LiZnP [F-43m], -1.5% uniaxial strain along [111] / PET-OMAD-S (machine-learned potential) / volume per atom: 15.0 A^3/atom [experimental value: unstrained LiZnP (F-43m): volume 16.08 Å³/atom (diffraction)]
β-Mg2Si / GGA-PBEsol / volume per atom: 21.1 A^3/atom [experimental value: volume 21.34 Å³/atom (diffraction)]
rutile-type SiO2, 4 GPa / rigid-ion Morse (force field) / volume per atom: 8.2 A^3/atom [experimental value: SiO2 (P42/mnm) at ambient pressure: volume 7.77 Å³/atom (300 K, diffraction)]
zinc-blende BeS / PET-MAD-S 1.6+D3(BJ) (machine-learned potential) / volume per atom: 14.2 A^3/atom
B1 SrO, ε_biax = +0.75% in the (001) plane / PET-OMAD-S (machine-learned potential) / volume per atom: 17.0 A^3/atom [experimental value: unstrained SrO (Fm-3m): volume 14.99 Å³/atom (diffraction)]
hexagonal HfZr3N4 [No. 187] / r²SCAN / volume per atom: 11.9 A^3/atom
fcc Cu, ε_biax = -0.8% in the (001) plane / EAM (force field) / volume per atom: 11.8 A^3/atom [experimental value: unstrained Cu (Fm-3m): volume 11.50 Å³/atom (diffraction)]
AuCu3-type YIn3 [Pm-3m], at 2 GPa / GGA-PBE / volume per atom: 24.3 A^3/atom [experimental value: YIn3 (Pm-3m) at ambient pressure: volume 24.33 Å³/atom (diffraction)]
zinc-blende ZnSe [F-43m], +2% biaxial strain in the (111) plane / GGA-PBE / volume per atom: 24.4 A^3/atom [experimental value: unstrained ZnSe (F-43m): volume 22.76 Å³/atom (diffraction)]
cubic YCu [No. 221] / GGA-PBEsol / volume per atom: 20.1 A^3/atom
tetragonal B2NAs [No. 115], uniaxial [110] strain of +3% / r²SCAN / volume per atom: 9.8 A^3/atom
α-ZrSi / PET-OMAD-S (machine-learned potential) / volume per atom: 17.3 A^3/atom [experimental value: volume 17.41 Å³/atom (diffraction)]
MgCuSn [F-43m] / DFT-LDA / volume per atom: 18.7 A^3/atom [experimental value: volume 20.09 Å³/atom (diffraction)]
Ga2AlP2As [Cm] / GGA-PBEsol / volume per atom: 21.0 A^3/atom
rhombohedral AlBNP [No. 160] / PET-MAD-S 1.6+D3(BJ) (machine-learned potential) / volume per atom: 11.3 A^3/atom
α-Tl, 0.5 GPa / GGA-PBEsol / volume per atom: 28.1 A^3/atom [experimental value: Tl (P63/mmc) at ambient pressure: volume 28.57 Å³/atom (297 K, diffraction)]
rhombohedral InGaN2 [No. 160], uniaxial [0001] strain of +1% / PET-OMAD-S (machine-learned potential) / volume per atom: 13.5 A^3/atom
rhombohedral NaTlSe2 [No. 166] / r²SCAN / volume per atom: 25.4 A^3/atom
Cu3Au-type ZrIr3 / GGA-PBEsol / volume per atom: 15.2 A^3/atom [experimental value: volume 15.33 Å³/atom (diffraction)]
GaAl2P2As [P3m1], +3% biaxial strain in the (0001) plane / GFN1-xTB (tight binding) / volume per atom: 22.9 A^3/atom
MgAgAs-type TiPtGe / GGA-PBEsol / volume per atom: 17.3 A^3/atom
tetragonal Zn2SSe [No. 115], ε_biax = +4.5% in the (001) plane / DFT-LDA / volume per atom: 20.8 A^3/atom
tetragonal Ge2SiC [No. 115], ε_biax = -1.5% in the (001) plane / r²SCAN+rVV10 / volume per atom: 16.1 A^3/atom
rhombohedral AlBAs2 [No. 160], 20 GPa / PBE+D3(BJ) / volume per atom: 15.4 A^3/atom